DFT results

* NaCl-type SnSe (001), t_film = 12.0 Å: r2SCAN electron affinity (EA) 3.4 eV; vs lab value: SnSe (orthorhombic (GeS-type, Pnma)): electron affinity 4.03 eV ((100) face, photoemission plus optical absorption)
* rock-salt ZnO (space group Fm-3m), (110) surface, 15.1 Å film: PBEsol electron affinity (EA) 5.1 eV; vs lab value: ZnO (phase not stated): electron affinity 4.1 eV (from conduction band level relative to vacuum)
* ordered CdS₀.₅Se₀.₅ (11-20) (space group #160), t_film = 8.4 Å: PBE+D3(BJ) electron affinity (EA) 4.2 eV
* monoclinic ZrO2 (space group P21/c), (001) surface, 5.2 Å film: LDA electron affinity (EA) 3.6 eV; vs lab value: ZrO2 (phase not stated): electron affinity 2.5 eV